Q: What does DFT (LDA) give for triclinic ZnIn₃PTe₄ in #1?
A: The mean atomic volume is 30.4 Å³/atom.

Q: What does rMS-RPBEl give for A15 Ta₃Au?
A: The mean atomic volume is 17.5 Å³/atom.
Experiment gives it a volume of 17.78 Å³/atom (diffraction).

Task: estimate the DFT-PBEsol result for cubic Nb₃VFe₄Sb₄ in #215.
Answer: formation energy -0.36 eV/atom

Q: What does DFT-PBEsol give for Mg2BeHgZn2S6 in C2?
A: The bulk modulus B is 70 GPa.

Q: What does DFT-HSE06 give for monoclinic ordered Sn₀.₁Si₀.₇Ge₀.₂ in #8?
A: The mean atomic volume is 21.9 Å³/atom.

Q: What does r2SCAN+D3(BJ) give for monoclinic ordered InTe₀.₂₅Se₀.₂₅S₀.₅ in #8?
A: The mean atomic volume is 30.1 Å³/atom.

Task: estimate the r2SCAN+SOC result for trigonal CaLaZn₂As₂ in #164.
Answer: formation energy -0.89 eV/atom

Q: What does DFT-PBEsol give for cubic VRuAgZn in #216?
A: The mean atomic volume is 14.0 Å³/atom.

Q: What does PET-OMat-S+D3(BJ) (machine-learned potential) give for cubic NaCaP in #216?
A: The formation energy is -0.85 eV/atom.

Q: What does LAK give for tetragonal TiPtAu₂ in #123 (remark: doubtful: it relaxed to a cell whose proportions differ from the given one's by over 8%)?
A: The formation energy is -0.26 eV/atom.

Q: What does optPBE-vdW give for tetragonal Rb₂MgGeO₄ in #82?
A: The Debye characteristic temperature from elastic data is 321.3 K.

Q: What does PET-OMAD-S (machine-learned potential) give for zinc-blende ScN in F-43m?
A: The mean atomic volume is 14.2 Å³/atom.
When ScN (Fm-3m) is measured, the volume is 11.39 Å³/atom (diffraction).

Q: What does DFT-r2SCAN give for cubic Ba₂GaNbO₆ in #225 (remark: without LO-TO splitting)?
A: The ω_max(Γ) is 769 cm⁻¹.

Q: What does DFT-r2SCAN give for cubic MgRuIrGa in #216?
A: The room-temperature resistivity is 12.5 μΩ-cm.

Q: What does DFT-HSE06 give for tetragonal La₂GaTe in #123?
A: The mean atomic volume is 32.6 Å³/atom.

Task: estimate the DFT-PBEsol result for Lu2S3 in Fddd (on the lattice of Y2S3).
Answer: static dielectric constant ε0 18.3

Q: What does DFT-r2SCAN give for Ir3In in I4/mmm?
A: The phonon-limited in-plane resistivity ρab at 300 K is 27.71 μΩ-cm, the phonon resistivity ρph parallel to c at T = 300 K is 62.67 μΩ-cm, the electron-phonon coupling strength λ is 0.499 and the mean free path of electrons at 300 K is 8.287 nm.

Q: What does DFT-HSE06 give for Pt2Zn2Sn in P-3m1?
A: The average DOS within approximately ±0.2 eV of the Fermi level is 0.327 states/eV per atom.

Q: What does DFT-r2SCAN give for wurtzite InP in #186 (uniaxial strain ε = +1% along [1-100])?
A: The average Poisson strain is -0.266 %.

Q: What does r2SCAN+D3(BJ) give for triclinic AuO₂F₆ in #2 (under 3 GPa pressure)?
A: The largest local spin magnetic moment μ_spin is 0.334 Bohr magnetons.

Task: estimate the DFT-PBEsol result for Au2Al2SeS3 in C2.
Answer: transverse elastic wave velocity in the polycrystal 1.749 km s⁻¹ and Debye characteristic temperature from elastic data 212.4 K

Q: What does mBEEF give for triclinic VNIF₃ in #2 (remark: doubtful)?
A: The direction-averaged hole mass mh (harmonic mean) is 2.971 m_e.

Q: What does DFT-r2SCAN give for monoclinic Rb₂Zn₂OSe₂ in #12?
A: The lowest optical phonon frequency at Γ (imaginary shown as negative) is 69.13 cm⁻¹, the average ε∞ is 4.359 and the direction-averaged n(0) is 2.088.

Task: estimate the DFT-HSE06 result for tetragonal ordered MgS₀.₅Se₀.₅ in #115 (uniaxial strain ε = +2.4% along [001]).
Answer: computed lowest direct band-gap energy E_dir 3.796 eV

Task: estimate the DFT-HSE06 result for orthorhombic ordered Ga₀.₇₅Al₀.₂₅As₀.₅Sb₀.₅ in #25 (constrained to the Ga₃AlP₂Sb₂ lattice) (remark: without LO-TO splitting).
Answer: ω_max(Γ) 380 cm⁻¹

Q: What does r2SCAN+SOC give for Ti3Ag in Pm-3n (-3% biaxial strain in the (001) plane, other dimensions held)?
A: The average DOS within approximately ±0.2 eV of the Fermi level is 1.037 states/eV per atom, the E_strain is 30.91 meV atom⁻¹ and the mean in-plane stress (negative in compression) is -10.72 GPa.

Task: estimate the PET-MAD-S 1.6 (machine-learned potential) result for HfO2 in Pca21 (-4.5% uniaxial strain along [001], other dimensions held).
Answer: E_strain 29.53 meV atom⁻¹ and uniaxial stress σ (positive in tension) -18.30 GPa

Task: estimate the PET-OMAD-S (machine-learned potential) result for orthorhombic TaW₃N₄ in #38.
Answer: bulk modulus B 351 GPa

Q: What does DFT-HSE06 give for trigonal Ga₅AlP₂Sb₄ in #156 (remark: without LO-TO splitting)?
A: The ω_max(Γ) is 360 cm⁻¹.

Q: What does DFT-r2SCAN give for monoclinic Zn₃BiClI₂ in #6?
A: The average of the 4 shortest interatomic distances from the Zn site is 2.648 Å.

Task: estimate the DFT-r2SCAN result for tetragonal YRu₂P₂ in #139.
Answer: formation energy -1.14 eV/atom

Task: estimate the PET-OMAD-S (machine-learned potential) result for tetragonal Tl₂Te₅ in #87.
Answer: mean atomic volume 33.9 Å³/atom